Computed values

Within PET-MAD-S 1.6 (machine-learned potential), Zr4Nb4SiGe3 (I4mm) is found to have a V/N of 18.7 Å³ per atom.
hexagonal TaSe2 (P6_3/mmc) was studied in rev-vdW-DF2, where its V/N equals 24.3 Å³ per atom. Experiment gives it a volume of 21.58 Å³/atom (diffraction).
Within r2SCAN+SOC, Zn3Se2Te (P3m1) is found to have a V/N of 24.7 Å³ per atom.
Within PET-OMat-S (machine-learned potential), cubic ZnGe2 (Fm-3m) is found to have a V/N of 19.8 Å³ per atom.
tetragonal MgCu2GeSe4 (I-42m) (uniaxial strain ε = -3% along [001]) was studied in HSE06 hybrid DFT, where its V/N equals 22.6 Å³ per atom.
hexagonal Ta2GaB (P6_3/mmc) was studied in PET-OMat-S (machine-learned potential), where its V/N equals 15.2 Å³ per atom.
Within HSE06 hybrid DFT, BaSrNb2O6 (Fm-3m) (at 2.5 GPa) is found to have a V/N of 13.1 Å³ per atom.
Within vdW-DF3-opt2, rhombohedral Sb (under biaxial strain of +1% in the (11-20) plane) is found to have a V/N of 31.6 Å³ per atom. As measured, unstrained Sb (R-3m) has a volume of 29.99 Å³/atom (78 K, diffraction).